K2AgP (Cmcm); GGA-PBEsol; volume: 27.4 Å³/atom [experiment: volume = 28.14 Å³/atom (diffraction)]
CdZnO2 (P-4m2, #115), neutral Zn antisite on the Cd site (Zn(Cd)), 32-atom supercell, -2.4% in-plane biaxial strain, (001)-oriented in the ordered crystal's frame, pure-element reservoirs; MACE-MPA-0 (machine-learned potential); ΔE_f: -0.86 eV
Al5P3Sb2 (Cm); r2SCAN meta-GGA; E_form: -0.49 eV per atom
Hf2ZrS6 (C2/m, #12); vdW-DF-cx; calculated energy gap: 0.73 eV
Sc3Ga2AlN6 (Cm), neutral Ga vacancy (site 1 of 2), 36-atom cell, from the pure elements; MACE-MPA-0 (machine-learned potential); ΔE_f: 4.76 eV
HfVNiSi2 (I-4m2, #119), (100) surface plane, 7.5 Å thick film; GGA-PBE; calculated energy gap: 0.00 eV
hafnium indium carbide MAX phase; rev-vdW-DF2; DOS near E_F (about ±0.4 eV): 0.268 states/eV per atom
Sn2BrI3 (P3m1, #156); DFT-LDA; calculated largest energy gap near the Fermi level: 1.510 eV; calculated E_LUMO − E_HOMO: 1.510 eV
Pb3Sn2S5 (C2/m), P substituting for S (site 2 of 3), 1 in 15; GGA-PBE; cell parameter a: 13.90 angstrom; b lattice parameter: 4.189 angstrom; lattice constant c: 10.27 angstrom; ⟨d_NN⟩ (dopant site, 6-fold coordination): 2.885 angstrom; relative change in volume per atom: -1.291 %
Cd2SSe (P3m1, #156); revTPSS; calculated minimum direct band gap: 0.877 eV
1:2 ordered perovskite barium magnesium niobium oxide, neutral Ba vacancy defect (Vac(Ba)) (site 1 of 2), 30-site supercell, all Δμ = 0 relative to the elemental phases; LAK (remark: doubtful: it includes the strain energy of another functional's geometry); ΔE_f: 9.67 eV
IrCu2Al3 (Cmmm, #65), (010) surface plane, 6.3 Å thick film; optB88-vdW; DOS near E_F (about ±0.2 eV): 0.356 states/eV per atom
Sb2Te3 (antimony tritelluride) (Pnma, #62), neutral Sb vacancy defect (Vac(Sb)) (6-fold site), cell size N_atoms = 40; PBE+D3(BJ); calculated E_LUMO − E_HOMO: 0.000 eV
ZrSnS4 (P2/m), sheet, 1 layer; r²SCAN+D3(BJ); E_vac − E_VBM: 6.91 eV
ZnCdBi4O12 (Pm); r2SCAN meta-GGA; volume: 13.8 Å³/atom
TiSiC2 (P3m1), P substituting for C (site 2 of 6), 1 in 18; GGA-PBEsol; cell parameter a: 3.216 angstrom; lattice constant c: 16.07 angstrom; ⟨d_NN⟩ (dopant site, 4-fold coordination): 2.272 angstrom; relative change in volume per atom: 3.264 %
MoWSe4 (C2/m, #12), two-dimensional structure, layer number N = 1; MACE-MPA-0+D3(BJ) (machine-learned potential); E_form: -0.56 eV per atom
CoNiSi4 (R-3m, #166), (11-20) surface plane, 3.8 Å thick film; GGA-PBE (remark: doubtful: it includes the strain energy of another functional's geometry); surface energy per unit area: 1.47 J m⁻²
HfZr, slab cut parallel to the (11-20) plane, thickness ≈ 10 Å; GGA-PBEsol (remark: doubtful); DOS near E_F (about ±0.2 eV): 0.914 states/eV per atom
Y3Ni2PdAl3 (P-6); r2SCAN meta-GGA; DOS near E_F (about ±0.4 eV): 0.654 states/eV per atom; ΔH_mix relative to YNiAl (P-62m) and YPdAl (P-62m): -10.87 meV per atom
MnTe (manganese(II) telluride) (P6_3/mmc, #194), neutral C in an interstitial position (C(i)), cell size N_atoms = 32; GGA-PBEsol (remark: not the ground state; doubtful: the result may have an error that comes from the set-up or the analysis); largest atomic spin magnetic moment: 2.934 Bohr magnetons
BiSb3STeSe4 (Cm, #8); r²SCAN+D3(BJ) (remark: doubtful: it includes the strain energy of another functional's geometry); ΔH_mix relative to BiSb3STe5 (Cm) and BiSb3SSe5 (Cm): -2.934 meV per atom
LaC2 (lanthanum carbide) (Fmmm, #69); r2SCAN meta-GGA; DOS near E_F (about ±0.4 eV): 0.332 states/eV per atom
MgPb (Pmma, #51), (001) surface plane, 10.7 Å thick film; DFT-LDA (remark: doubtful: it includes the strain energy of another functional's geometry); surface energy per unit area: 0.53 J m⁻²
γ-cuprous bromide, (110) surface plane, 4.0 Å thick film; PET-OMAD-S (machine-learned potential); surface energy per unit area: 0.12 J m⁻²
rock-salt aluminium nitride, (001) surface plane, 4.0 Å thick film; HSE06+D3(BJ); calculated energy gap: 4.07 eV [experiment: bulk AlN (phase not stated): band gap = 6.2 eV (298 K, second group's measurement, ±0.1 eV, optical absorption)]
VNbO4 (Imm2, #44), (100) surface plane, 6.0 Å thick film; GGA-PBE; DOS near E_F (about ±0.2 eV): 0.283 states/eV per atom; degree of spin polarisation around E_F: 99.02 %; largest atomic spin magnetic moment: 1.596 Bohr magnetons
HfTi2N3 (P-3m1, #164), Cl incorporated on the N sublattice (Cl(N)) (next to 6 Ti), 1 in every 12 substituted; GGA-PBEsol; DOS near E_F (about ±0.4 eV): 0.401 states/eV per atom
BeZnO2 (P3m1, #156), Li incorporated on the Be sublattice (Li(Be)), 1 in every 9 substituted; PBE+D3(BJ) (remark: doubtful: it includes the strain energy of another functional's geometry); ΔE_sub: 2.07 eV
AlGa5Te3Se3, sheet; PBEsol+D3(BJ) (remark: doubtful); E_vac − E_VBM: 5.04 eV
Si (elemental silicon) (P-1, #2), neutral Li in an interstitial position (Li(i)), cell size N_atoms = 32; GGA-PBEsol; largest displacement of a host atom: 0.077 angstrom
HfZr2TiO8 (I-4, #82), neutral Ti antisite on the Zr site (Ti(Zr)) (8-fold site), cell size N_atoms = 24; HSE06 hybrid DFT; calculated largest energy gap near the Fermi level: 4.053 eV; calculated E_LUMO − E_HOMO: 4.053 eV